DFT results

crystal & symmetry & theory & volume [Å³/atom] & observed \\
\hline
Ta$_3$TeI$_6$Br & P3m1 & HSE06+D3 & 29.3 & - \\
Ti2ZnO & Cmcm & r²SCAN & 12.5 & - \\
Sn$_2$Hg$_3$Ag$_4$Se$_9$ & P1 & r2SCAN+rVV10 & 27.0 & - \\
InMgY & P$\bar{6}$2m & r²SCAN & 25.4 & - \\
MnFe2Co3 & P4/mmm & r²SCAN & 11.5 & - \\
OsTa$_8$ & I4/mmm & r²SCAN & 17.5 & - \\
BiYBa$_2$O$_6$ & C2/m & r²SCAN & 15.9 & BiYBa2O6 (Fm-3m): volume = 15.73 Å³/atom (diffraction) \\
GeAs2Se4 & R-3m & rev-vdW-DF2 & 22.9 & - \\
YAlN2 & Pmc21 & HSE06 & 13.8 & - \\
lutetium calcium oxyborate & Cm & r²SCAN & 12.2 & - \\
Al$_2$Mg$_2$O$_5$ & Ima2 & r²SCAN & 9.7 & - \\
Ir$_3$Se$_8$ & R$\bar{3}$ & r2SCAN+rVV10 & 19.5 & - \\